First-principles data

compound & symmetry & system & functional & N(E) within ~0.4 eV of E_F [states/eV per atom] & electron spin polarization in an energy window around E_F [%] & largest atomic spin magnetic moment [Bohr magnetons] & expt. \\
\hline
TiNiSi-type MnCoSi & - & - & PBEsol & 0.726 & -19.48 & 2.734 & ordered moment 2.6 μB (for Mn, 4.2 K, neutron diffraction) \\
Ti6Fe2Co3Ir & I4mm, #107 & biaxial ε_∥ = -4.5%, (110) plane & rev-vdW-DF2 & 1.017 & 2.35 & 0.207 & - \\